crystal; symmetry; system; theory; remark; result; measured
alpha-La2WO6; -; -; DFT-r2SCAN; -; "lattice parameter a 16.58 Å; unit-cell edge length b 8.889 Å; unit cell dimension c 5.529 Å; density 6.818 g/cc; mean NN distance 2.025 Å; distance from oxygen to the closest atom in its first coordination shell 1.771 Å"; a = 16.555, b = 8.886, c = 5.521 Å (298 K, diffraction, on the paper's own axes)
Ge4SPoTe2; No. 42; (001) biaxial strain, ε = +2.4%; DFT-HSE06; -; "lattice parameter a 8.381 Å; unit-cell edge length b 12.11 Å; unit cell dimension c 8.753 Å; density 5.884 g/cc; mean NN distance 2.668 Å; distance from polonium to the closest atom in its first coordination shell 3.019 Å"; -
YCrFeCoC; No. 47; -; DFT-PBEsol; -; "lattice parameter a 3.888 Å; unit-cell edge length b 3.892 Å; unit cell dimension c 3.969 Å; density 7.402 g/cc; mean NN distance 2.114 Å; distance from carbon to the closest atom in its first coordination shell 1.944 Å"; -
TaCoNiAl5; No. 25; -; DFT-r2SCAN; -; "lattice parameter a 3.602 Å; unit-cell edge length b 3.794 Å; unit cell dimension c 8.080 Å; density 6.519 g/cc; mean NN distance 2.564 Å"; -
TiCo8; No. 139; -2.4% uniaxial deformation along [001]; DFT-PBEsol; -; "lattice parameter a 7.507 Å; unit cell dimension c 3.412 Å; density 8.970 g/cc; mean NN distance 2.399 Å; distance from titanium to the closest atom in its first coordination shell 2.508 Å; distance from titanium to the furthest atom in its first coordination sphere 2.548 Å"; -
LaHfSbO6; No. 149; (11-20) biaxial strain, ε = -0.5%; DFT-r2SCAN; -; "lattice parameter a 5.369 Å; unit cell dimension c 5.122 Å; density 6.917 g/cc; mean NN distance 2.052 Å; distance from antimony to the closest atom in its first coordination shell 1.990 Å; distance from antimony to the furthest atom in its first coordination sphere 1.994 Å"; -
PuCo3; R-3m; +1% biaxial strain in the (0001) plane; DFT-PBEsol; doubtful; "lattice parameter a 4.857 Å; unit cell dimension c 23.76 Å; density 12.96 g/cc; mean NN distance 2.504 Å; distance from plutonium to the closest atom in its first coordination shell 2.798 Å; distance from plutonium to the furthest atom in its first coordination sphere 3.339 Å"; unstrained PuCo3 (PuNi3 type, R-3m): a = 5.003, c = 24.42 Å
Bi2GeO5; No. 36; -2.4% uniaxial deformation along [010]; DFT-r2SCAN; -; "lattice parameter a 15.91 Å; unit-cell edge length b 5.389 Å; unit cell dimension c 5.407 Å; density 8.176 g/cc; mean NN distance 1.962 Å; distance from oxygen to the closest atom in its first coordination shell 1.734 Å"; Bi2GeO5 (Cmc21): a = 15.667, b = 5.493, c = 5.376 Å (diffraction, on the paper's own axes)